DFT results

Zn2Ag2TeO6 (C2/m)
functional: hybrid DFT (HSE06)
calculated least direct gap: 2.27 eV

Zn15CoW8O32 (zinc cobalt tungsten oxide) (P1), pH: 7
functional: a Pourbaix diagram (r2SCAN+U, with tabulated energies of ions and oxides)
driving force to decompose in water at pH 7 and 1.23 V: 0.57 eV per atom
share of its atoms other than O and H that dissolve or leave as gas at pH 7 and 1.23 V: 94 %
volume of the solids with oxygen that it turns into at pH 7 and 1.23 V, over its own: 0.0

Zn16CrHf7O32 (zinc chromium hafnium oxide) (C2/m)
functional: r2SCANh
remark: the magnetic order is undecided
largest atomic moment: 1.76 μB
magnetisation: 0.03 T

Y-Os compound Y2Os (I4/mmm)
functional: r2SCAN+rVV10
formation energy: -0.21 eV/atom

Y2Te3 (Fddd)
functional: r2SCAN+rVV10
volume: 34.7 Å³/atom

Ba4(CN2)N2 (Pnma), interstitial Cu
functional: DFT (r2SCAN)
remark: may include the filling of a band
binding energy of one added Cu atom: -1.51 eV

Mn-Fe-Al compound Mn4Fe3Al (P4mm)
functional: DFT (r2SCAN)
largest atomic moment: 3.63 μB
magnetisation: 0.00 T
size of the spin polarisation at Fermi level: 0.00 %

Ac-Rh compound Ac3Rh2 (R-3c), (01-12)-oriented surface
functional: DFT (r2SCAN)
work function: 2.51 eV

Ti3IrN (titanium iridium nitride) (Imma), (121)-oriented surface
functional: DFT-PBEsol
surface energy: 2.40 J/m2

NdCr2B6 (neodymium chromium boride) (Immm)
functional: DFT (r2SCAN)
density: 6.07 g/cm³
energy above competing phases: 21 meV/atom
states at Fermi level: 0.33 per eV per atom

YCu2Te3 (yttrium copper telluride) (C2/m)
functional: r2SCAN+rVV10
shear modulus: 25 GPa
Young's modulus: 65 GPa

HgCd5O6 (mercury cadmium oxide) (C2/m)
functional: hybrid DFT (HSE06)
calculated band gap: 0.27 eV

NaSr3NbO6 (sodium strontium niobium oxide) (R-3c)
functional: r2SCAN+rVV10
volume: 14.4 Å³/atom

Hf-Ag-Sn compound Hf5AgSn3 (P63/mcm)
functional: r2SCAN+rVV10
bulk modulus: 128 GPa

Zr2CoNi (Fm-3m), (111) surface
functional: DFT (r2SCAN)
work function: 3.30 eV

NbV3C2 (niobium vanadium carbide) (Imma)
functional: DFT (r2SCAN)
calculated band gap: 0.00 eV

K8Ag8Bi7AlCl40 (P-1)
functional: HSEsol
calculated least direct gap: 3.65 eV
calculated band gap with spin-orbit coupling: 2.84 eV
density: 3.56 g/cm³
energy above competing phases: 22 meV/atom

NaSr6Nb(BO3)6 (R-3)
functional: r2SCAN (on a learned potential's structures, which DFT didn't relax again where its forces were small, with any size correction from that potential's own relaxations)
migration barrier for interstitial H in all three directions: 0.416 eV

K2Dy4Cu4S9 (potassium dysprosium copper sulfide) (C2/m)
functional: r2SCAN+rVV10
remark: another defect is cheaper
energy of the cheapest swap of two unlike atoms: 2.14 eV

SrCaGe (strontium calcium germanide) (Pnma), start: HSE06
functional: GW (G0W0 from HSE06)
calculated band gap: 1.09 eV

Tl3TaS4 (I-43m)
functional: r2SCAN+rVV10
density: 6.84 g/cm³
energy above competing phases: -34 meV/atom
cohesive energy: 4.25 eV/atom

Mg24Ni7MnO32 (Pm-3m)
functional: r2SCAN+U
density: 4.36 g/cm³
energy above competing phases: 2 meV/atom

Sr2AlO3Br (P4/nmm), (001) surface
functional: DFT (r2SCAN)
surface energy: 0.04 J/m2

MgNi2O3 (Immm), neutral Ni vacancy, Ni-rich
functional: r2SCAN+U
formation energy: 3.89 eV

MnZn7Cd16Mg8Se32 (I-4)
functional: r2SCAN+rVV10
density: 4.97 g/cm³
energy above competing phases: 13 meV/atom
cohesive energy: 3.08 eV/atom

NbBi24Sb7Te48 (P1)
functional: hybrid DFT (HSE06)
calculated band gap: 0.76 eV

AcVO4 (P21/c), element: O
functional: r2SCAN+U
energy of a vacancy of O in a face: 5.03 eV

TlYP2Se6 (P21)
functional: DD-RSH-CAM with spin-orbit coupling
calculated excess of the least direct gap over the band gap by DD-RSH-CAM: 0.23 eV

AuCu3-type Sn3La
functional: r2SCAN+rVV10
shear modulus: 30 GPa
Young's modulus: 78 GPa
experimental value: Young's modulus 64 GPa (nanoindentation)

Sc9Al3O2 (scandium aluminum oxide) (P-3m1), (10-10)-oriented surface
functional: r2SCAN+rVV10
surface energy: 1.63 J/m2

MoGe (molybdenum germanide) (P213)
functional: DFT (r2SCAN)
density: 9.12 g/cm³
energy above competing phases: 73 meV/atom
cohesive energy: 4.83 eV/atom
states at Fermi level: 0.67 per eV per atom

HgSb4Te7 (P-3m1)
functional: hybrid DFT (HSE06)
calculated least direct gap: 0.40 eV
calculated band gap with spin-orbit coupling: 0.00 eV